Simulation summary

Within PBE, Pb<sub>2</sub>AlTaO<sub>6</sub> [No. 123] is found to have a volume per atom of 12.6 Å³/atom.
As measured, SnO (P4/nmm) has a volume of 17.46 Å³/atom (diffraction). Within PW91, stannous oxide [No. 225] is found to have a volume per atom of 17.0 Å³/atom.
Within PBE+D3+U, TmMg [Pm-3m] is found to have a largest local magnetic moment (spin contribution) of 1.382 μB.
TiMoCr<sub>2</sub>C<sub>2</sub> [No. 99] was studied in SevenNet-0 (machine-learned potential), where its volume per atom equals 10.8 Å³/atom.
Ba<sub>4</sub>Hf<sub>3</sub>ZrS<sub>12</sub> [No. 2] was studied in PBEsol, where its electron band mass equals 0.27 m0.
A 2D sheet of aluminum nitride was studied in MS2, where its calculated band-gap energy equals 3.20 eV.
LiCr<sub>3</sub>Mn<sub>2</sub>O<sub>8</sub> [No. 166] was studied in PBE+U, where its net spin moment equals 1.21 μ_B/atom.
Within PBEsol, Hf3TiO8 [Cmmm] (on the lattice of Hf3ZrO8) is found to have a lowest zone-center optical phonon frequency (negative if imaginary) of -279.4 cm^-1.